Simulation summary

DFT-PBEsol predicts that CoZnO3 in R-3 (+1% uniaxial strain along [0001]) has a magnetic moment of 0.2 μB per atom. MS2 predicts that hexagonal palladium monogermanide (PdGe) in P6_3/mmc has a DOS within ~0.2 eV of E_F of 0.512 states/eV per atom. DFT-PBEsol gives Ta2GaC MAX phase (-1% axial strain in the [0001] direction) a DOS within ~0.2 eV of E_F of 0.395 states/eV per atom. DFT (LDA) predicts that orthorhombic BaSrZr2O6 in Pmm2 (+2.4% axial strain in the [001] direction) has a conduction-band effective mass of 0.58 m₀. DFT-PBE gives orthorhombic K2CuAs in Cmcm (external pressure of 4.5 GPa) a lattice constant a of 9.618 Å, a cell parameter along the b axis of 7.378 Å, a unit-cell edge length c of 5.575 Å, a crystal density of 3.638 g cm⁻³, an average nearest-neighbor distance ⟨d_NN⟩ of 2.791 Å and a distance from copper to the closest atom in its first coordination shell of 2.325 Å. DFT-PBEsol predicts that hexagonal sodium fluoride (NaF) in P6_3/mmc has a volume per atom of 15 Å³/atom. In experiments on NaF (Fm-3m), the volume is 12.44 Å³/atom (303 K, diffraction). HSE06@PBE predicts that InGaAl2N4 in Pm (+2.4% biaxial strain in the (010) plane, other dimensions held) has a computed energy gap of 2.5 eV. DFT-PBE gives Mo6Cr6Fe in R-3m a volume per atom of 14 Å³/atom. PBE0 predicts that PbTiI6 in R3 has a computed energy gap of 2.3 eV. DFT-PBE predicts that a two-dimensional (2D) nanosheet of indium phosphide (InP) (remark: doubtful) has a density of states at the Fermi level of 0.140 states/eV per atom. DFT-PBEsol gives monoclinic calcium metavanadate (CaV2O6) in C2/m (+1% axial strain in the [001] direction) a volume per atom of 15 Å³/atom. HSEsol gives cubic SZO in Pm-3m (external pressure of 5 GPa) a computed lowest direct band-gap energy E_dir of 5.215 eV.